Formula, Space group, Case, Functional, Result, experimental value
ordered TaAs0.5P0.5, #26, -, hybrid DFT (HSE06), E_f -0.78 eV per atom, -
paratellurite (tellurium dioxide), -, -, AM05, computed minimum vertical band gap 2.960 eV, "smallest direct gap = 3.79 eV (alpha-TeO2 (paratellurite), powder, diffuse reflectance spectroscopy)"
Li2BeSi, #216, -, PBE0, computed Eg 1.37 eV, -
NaSrCO3F, #187, -, DFT-PBEsol, E_f -2.38 eV per atom, -
brownmillerite barium indate, -, +1% biaxial strain in the (001) plane, MS-B86bl, computed Eg 1.04 eV, "Ba2In2O5 (Ima2): optical gap = 2.94 eV (at an unstated temperature, by diffuse reflectance spectroscopy, on a polycrystal)"
ScW5, #65, -, DFT (r2SCAN), EPC constant λ 0.489; electronic mean free path ℓ at 300 K 9.664 nm, -
Sn2HfGeN4, #8, -, r2SCAN+D3(BJ)-ATM, low-frequency dielectric constant 20.4, -
Sn6STe5, P-3m1, at 4 GPa, PET-OMat-S (machine-learned potential), volume 28.9 Å^3/atom, -